Simulation summary

* Ga2MgTe2Se2 (P1): r2SCAN with spin-orbit coupling Rashba coupling strength αR at the bottom of the conduction band in r2SCAN 0.28 eV Å, uniaxial spin fraction at the CB edge (r2SCAN) 61 %, overall uniaxial spin fraction at the conduction band minimum in r²SCAN 61 %, valley splitting at the valence band maximum (r2SCAN) 0.000 meV
* Al2CuSbSe2 (Cmc2_1): r2SCAN magnetization M 0.00 Bohr magnetons per atom
* BiPd5CsS2 (I4mm): r2SCAN+rVV10 degree of current spin polarization (negative when minority-spin dominated) 0.0 %, Fermi velocity (RMS average) 2.92 10⁵ m/s, lowest intraband plasma frequency over all polarization directions 0.67 eV, ρλ product 19.4 10⁻¹⁶ Ω m², ρλ along the best axis 13.3 10⁻¹⁶ Ω m², ρ0λ along the worst transport axis 278.1 10⁻¹⁶ Ω m²
* OsV5Si2 (P-4m2): r2SCAN density 8.16 g/cc, energy above the convex hull of competing phases -61 meV atom⁻¹, cohesive energy of the solid 5.72 eV atom⁻¹, N(EF) 0.46 per eV per atom
* Cs2Cd3PbBi4 (P-4m2): r2SCAN (remark: only rough, in a semimetal) middle principal plasma frequency normalised by the highest 0.97
* CsK2P11 (R32): r2SCAN+rVV10 density 2.15 g/cc, energy above the convex hull of competing phases 32 meV atom⁻¹, cohesive energy of the solid 3.33 eV atom⁻¹
* ZnPtBa2P2 (P-6m2): r2SCAN atomic volume 24.8 Å3/atom
* Bi2Zn2Rb (I4/mmm): r2SCAN+rVV10, from the optical spectrum intraband plasma frequency 4.22 eV
* Mg4KAs3 (P4/mmm): r2SCAN+rVV10 static k value 14.6
* KTlCl4 (I41/a): HSE06 theoretical minimum direct band gap 3.51 eV
* Li2TiN2 (P-3m1): r2SCAN atomic volume 8.8 Å3/atom
* GaLi2 (Cmcm): r2SCAN density 3.03 g/cc, energy above the convex hull of competing phases -10 meV atom⁻¹, cohesive energy of the solid 2.32 eV atom⁻¹, N(EF) 0.21 per eV per atom
* InMg2Li2 (R-3m): r2SCAN density 3.01 g/cc, energy above the convex hull of competing phases 48 meV atom⁻¹, cohesive energy of the solid 1.98 eV atom⁻¹, N(EF) 0.23 per eV per atom
* TlRb3F6 (P2_1/c): r2SCAN atomic volume 20.6 Å3/atom; vs lab value: TlRb3F6 (I4/mmm): volume 20.11 Å³/atom (diffraction)
* Pt2Pd2Mg4La (I4/mmm): PBEsol wavenumber of the lowest optical phonon at the Γ point 56 cm-1, maximum zone-center phonon frequency without the nonanalytic correction 331 cm-1, ν(La) for oscillation in unison with its own images 78 cm-1
* CrCuO2 (I4_1/amd): r2SCAN+U highest magnetic moment on any atom 2.47 Bohr magnetons, magnetisation μ0M 0.00 T; vs lab value: CrCuO2 (R-3m): ordered moment 2.8 μB (single crystal, for Cr, 5 K, neutron diffraction)
* NbCa2N3 (Cmc2_1): r2SCAN+rVV10 theoretical energy gap 1.34 eV
* ScTeCl (Cmcm): r2SCAN, of the electrons alone, at long wavelengths birefringence magnitude 1.003, optical index n 2.688
* rhombohedral Sb2Te3 (R-3m): r2SCAN+D4 ΔEf -0.13 eV atom⁻¹; vs lab value: formation enthalpy -56.5 kJ/mol (rhombohedral, 298 K)
* Th3Cs4O8 (R-3m): HSE06 theoretical energy gap 3.37 eV
* BaCuP (P-6m2): r2SCAN+rVV10 magnetization M 0.00 Bohr magnetons per atom
* TaI2Br2 (Immm): optB86b-vdW magnetization M 0.00 Bohr magnetons per atom
* MgSb2O6 (P4_2/mnm): r2SCAN, averaged at 300 K mean hole effective mass mh* 1.63 m_0
* NbWCl6F2 (Imm2): r2SCAN+rVV10 magnetization M 0.00 Bohr magnetons per atom